Calculated properties

HgFe2N2O8 (space group Fddd, #70) by r²SCAN -> net magnetization 0.00 μB/atom
HfSr2GeO6 (space group Fm-3m, #225) by MACE-MPA-0 (machine-learned potential) (remark: without LO-TO splitting) -> highest Γ-point phonon frequency 778 1/cm
SnS2, sheet by PBEsol -> mean in-plane stiffness (2D Young's modulus) 70.47 N/m
kyanite (Al2SiO5) by mBJ -> calculated band-gap energy 7.65 eV; vs measured: band gap 9.4 eV (kyanite, 300 K, normal-incidence specular reflectance)
CdMg2Cu3Sb4 (space group P-42m, #111) by PBEsol -> cell parameter a 6.012 Å, c lattice constant 6.653 Å, crystal density 5.792 g/cc, mean nearest-neighbour distance 2.674 Å, shortest Sb–neighbor distance in the first coordination shell 2.576 Å, longest Sb–neighbour distance in the first coordination sphere 2.901 Å
Sn3MoS8 (space group R-3m, #166) by PBE -> density of states within about 0.4 eV of the Fermi energy 0.358 states/eV per atom, spin polarization near the Fermi level 42.81 %, largest atomic spin magnetic moment 1.266 Bohr magnetons
CuCo (space group P4/mmm, #123) by PET-OMat-S (machine-learned potential) -> cell volume per atom 11.4 A^3/atom
Sr2Pd4As2SbP (space group P4mm) by PBEsol -> density of states within about 0.2 eV of the Fermi energy 0.425 states/eV per atom
In5GaP6 (space group P31m) by PBEsol -> electron effective mass m* 0.06 mₑ
ZrPtAs2Cl2 (space group P2/m), at 4.5 GPa by PBE+D3(BJ) -> cell volume per atom 19.3 A^3/atom
BaSrHf2O6 (space group P4/mmm), +1.2% uniaxial strain along [001] by PBEsol -> total energy per atom referenced to zero strain 1.877 meV atom⁻¹, stress along the uniaxial loading direction (positive for tension) 3.722 GPa
GaPb (space group I-4m2, #119) by PBEsol -> density of states within about 0.2 eV of the Fermi energy 0.597 states/eV per atom, average Fermi velocity 10.17 10⁵ m/s
ordered Na0.5Li0.5BO2 (space group I-4, #82), uniaxial strain ε = -2.4% along [110] by PBE+D3(BJ) -> electron effective mass m* 0.65 mₑ
ordered Si0.5Ge0.5 (space group I-4m2, #119) by WC (remark: without LO-TO splitting) -> highest Γ-point phonon frequency 470 1/cm; vs measured: Si0.5Ge0.5 (diamond-type random alloy, Fd-3m): highest zone-centre phonon 490 cm⁻¹ (film, 300 K, Raman scattering)
InTe, 2D form, -1% in-plane biaxial strain by PBE -> mean nearest-neighbour distance 2.845 Å, geometric thickness (center to center of the outermost atoms) 5.644 Å, shortest In–neighbor distance in the first coordination shell 2.817 Å, longest In–neighbour distance in the first coordination sphere 2.872 Å
Sr5Cr5Si6 (space group Cm), on the lattice of Sr5Mo5Si6 by r²SCAN (remark: doubtful) -> density of states within about 0.4 eV of the Fermi energy 0.398 states/eV per atom, spin polarization near the Fermi level 5.53 %, largest atomic spin magnetic moment 2.708 Bohr magnetons
orthorhombic ZnGeN2 (space group Pna2_1, #33), biaxial ε∥ = +1%, (001) plane by HSE06@PBE -> calculated smallest direct gap 2.925 eV; vs measured: unstrained ZnGeN2 (Pna21): band gap 3.2 eV (powder, diffuse reflectance at room temperature)
cubic TiBaO3, at 4 GPa, starting from the I4/mcm structure by PBEsol -> cell volume per atom 12.3 A^3/atom; vs measured: TiBaO3 (Pm-3m) at ambient pressure: volume 12.86 Å³/atom (diffraction)
ordered Sr0.5Ca0.5TiO3 (space group P4mm, #99), in the unit cell of SrPbTi2O6 by r²SCAN -> directionally averaged hole effective mass (harmonic mean) 1.390 mₑ
Ti2Se (space group P-3m1, #164) by MS2 (remark: doubtful) -> density of states within about 0.2 eV of the Fermi energy 0.401 states/eV per atom
ordered Hf0.5Zr0.5S2 (space group P4/nbm, #125) by LDA -> electron effective mass m* 0.50 mₑ
WS2 (space group P6_3/mmc, #194), biaxial ε∥ = +1.5%, (0001) plane by PBE+D3(BJ) -> total energy per atom referenced to zero strain 6.978 meV atom⁻¹, mean in-plane stress σ∥ (positive = tensile) 4.303 GPa
BiScLa2O6 (space group Fm-3m, #225) by PBEsol (remark: doubtful: the gap is so narrow that the bands may be crossed or inverted) -> calculated band-gap energy 0.02 eV
GaIn2N3 (space group P3m1, #156) by HSE06 -> calculated band-gap energy 0.88 eV
K2HgSnCl6 (space group P4/mmm), on the lattice of K2PbSnCl6 by PBE -> density of states within about 0.2 eV of the Fermi energy 0.062 states/eV per atom
TiSnS4 (space group P-3m1), +1.2% biaxial strain in the (0001) plane by PBE+D3(BJ) -> total energy per atom referenced to zero strain 2.709 meV atom⁻¹, mean in-plane stress σ∥ (positive = tensile) 1.867 GPa
ordered Cd0.25Zn0.75Te (space group P3m1, #156) by PET-MAD-S 1.6 (machine-learned potential) -> elastic tensor component C44 16.90 GPa
2H-WSSe (space group P63mc), +5.4% shear strain between [0001] and [11-20] by LDA -> total energy per atom referenced to zero strain 3.374 meV atom⁻¹, tangential stress 1.006 GPa
Ta3VC2 (space group P63/mmc) by revTPSS -> density of states within about 0.4 eV of the Fermi energy 0.584 states/eV per atom, spin polarization near the Fermi level 0.07 %, largest atomic spin magnetic moment 1.387 Bohr magnetons
HfAl2BaO6 (space group P4/mmm, #123) by r²SCAN -> directionally averaged hole effective mass (harmonic mean) 2.071 mₑ
ordered In0.75Ga0.25Te0.5Se0.5 (space group P3m1, #156), +3% equibiaxial strain in (0001), other strain components zero by B3LYP (remark: doubtful: the step to a band edge, which was taken from another method's bands, may not hold here) -> calculated band-gap energy 0.25 eV
InCuO2 (space group P4mm, #99) by SCAN -> cell volume per atom 12.3 A^3/atom; vs measured: InCuO2 (R-3m): volume 13.60 Å³/atom (diffraction)